Computed values

Crystal & Symmetry & System & experiment & Theory & Remark & Result \\
\hline
FePtPd2 & Fm-3m & at 2 GPa & - & PBE & - & magnetization M 1.0 μ_B/atom \\
In2GaSb2As & Cm & - & - & revPBE+D3(BJ) & - & calculated bandgap 0.0 eV \\
beta-dilithium sulfate & - & -0.75% [010] uniaxial strain & - & r2SCAN & - & mean strain normal to the load axis 0.253 % \\
Sc5Al2P7 & C2/m & +1% biaxial strain in the (010) plane & - & PET-OMAD-S (machine-learned potential) & - & atomic volume 18 A^3/atom \\
PtAs$_2$ (platinum diarsenide) & C2/c, monoclinic & - & PtAs2 (cubic pyrite, Pa-3): bulk modulus = 224 GPa (powder, synchrotron X-ray diffraction in diamond anvil cell) & PBE & - & K$_0$ 88 GPa \\
Ag$_2$PdPbO$_4$ & I$\bar{4}$m2, tetragonal & - & - & LAK & - & calculated bandgap 0.0 eV \\
C11b Cr2Al & I4/mmm & - & - & r2SCAN & - & DOS near E$_F$ (about ±0.2 eV) 0.771 states/eV per atom; average Fermi velocity 3.059 10⁵ m/s \\
NbSiC2 & P63mc & at 20 GPa & - & PET-OMAD-S (machine-learned potential) & - & softest optical mode frequency at q = 0 (negative if unstable) 62.93 cm^-1 \\
NbP & I41md & -3% biaxial strain in the (001) plane, other dimensions held & - & MACE-MPA-0 (machine-learned potential) & - & strain energy 54.09 meV atom⁻¹; ⟨σ$_∥$⟩ (tension positive) -21.14 GPa \\
Zr$_2$CN & Pmmm, orthorhombic & - & - & PBE & - & volumetric mass density 6.871 g/cm^3; mean nearest-neighbor separation 2.325 Å \\
TaMoCo$_4$ & F$\bar{4}$3m, cubic & - & - & SevenNet-l3i5 (machine-learned potential) & - & aggregate compressional wave velocity V$_P$ 5.542 km/s; speed of sound (shear waves, polycrystal) 2.867 km/s; Debye temperature (elastic) 413.0 K \\
CuAu-I-type GaAs$_{0.5}$Sb$_{0.5}$ & - & - & - & PET-MAD-S 1.6 (machine-learned potential) & - & atomic volume 26 A^3/atom \\
PbSnPAs & R3m, rhombohedral & - & - & revPBE+D3(BJ) & - & softest optical mode frequency at q = 0 (negative if unstable) 30.95 cm^-1 \\
SnSeTe & - & free-standing 2D crystal & - & PET-OMAD-S (machine-learned potential) & - & softest optical mode frequency at q = 0 (negative if unstable) 83.39 cm^-1 \\
GeCO4 & Cc & - & - & RPBE & doubtful & hole effective mass (harmonic mean over directions) 6.258 m0 \\
W$_2$Mo$_2$S$_5$Se$_3$ & P3m1, trigonal & - & - & PBE+D3(BJ) & - & calculated bandgap 0.4 eV \\
CuAl$_4$ & Ccce, orthorhombic & under 10 GPa & - & PBEsol & - & atomic volume 15 A^3/atom \\
BaSrTi$_2$O$_6$ (BST 50/50) & P4/mmm, tetragonal & - & - & PBE & - & volumetric mass density 5.461 g/cm^3; mean nearest-neighbor separation 2.156 Å; unit cell dimension a 5.640 Å; c-axis length 3.983 Å; average Ti-site bond length (6 nearest neighbors) 1.993 Å \\
GaP (gallium monophosphide) & - & (001) plane strained biaxially by -1.2% & unstrained GaP (zincblende, F-43m): static permittivity = 11 (300 K) & PBE & - & static dielectric constant κ 13 \\
KYZr2O6 & P4/mmm & - & - & PBEsol & - & CBM effective mass 0.51 m0 \\
Ba$_2$OsAlS$_6$ & Fm$\bar{3}$m, cubic & - & - & TPSS & - & DOS near E$_F$ (about ±0.2 eV) 0.786 states/eV per atom \\
HfSSe & - & sheet & - & PBEsol & - & average in-plane Young's modulus Y$_{2D}$ 74.66 N/m \\
La$_2$Co$_2$GaB$_2$ & C2/c, monoclinic & - & - & PBE & - & ΔE$_f$ -0.3 eV per atom \\
rock-salt LaAs & Fm-3m & -3% biaxial strain in the (001) plane, other dimensions held & - & PBEsol & - & softest optical mode frequency at q = 0 (negative if unstable) 112.6 cm^-1 \\
ordered GaSe$_{0.25}$S$_{0.75}$ & Pm, monoclinic & - & - & PBEsol & without LO-TO splitting & highest phonon wavenumber at q = 0 (without LO–TO splitting) 377 cm^-1 \\
K$_3$PdMnO$_4$ & Cmcm, orthorhombic & - & - & PBE+U & - & ΔE$_f$ -1.6 eV per atom \\
Pd$_4$Se & P$\bar{4}$2$_1$c, tetragonal & (001) plane strained biaxially by -1% & - & LAK & - & DOS near E$_F$ (about ±0.2 eV) 0.453 states/eV per atom \\
1T-niobium(IV) selenide & P$\bar{3}$m1, trigonal & - & - & PBE+D3(BJ) & - & softest optical mode frequency at q = 0 (negative if unstable) 150.0 cm^-1 \\
Hf3ZrO8 & Pmm2 & - & - & MACE-MPA-0+D3(BJ) (machine-learned potential) & - & atomic volume 11 A^3/atom \\
alpha-titanium & - & (10$\bar{1}$0) plane strained biaxially by -0.8% & - & GFN1-xTB (tight binding) & - & strain energy 1.327 meV atom⁻¹; ⟨σ$_∥$⟩ (tension positive) -1.957 GPa \\
ordered Mg$_{0.5}$Zn$_{0.5}$O & P$\bar{4}$m2, tetragonal & (001) plane strained biaxially by +1.5%, remaining dimensions unchanged & - & r2SCAN & - & strain energy 4.719 meV atom⁻¹; ⟨σ$_∥$⟩ (tension positive) 4.136 GPa \\
Cd3 S1 Se1 Te1 & P3m1, no. 156 & on the lattice of Hg3SSeTe & - & SevenNet-0 (machine-learned potential) & - & K$_0$ 35 GPa \\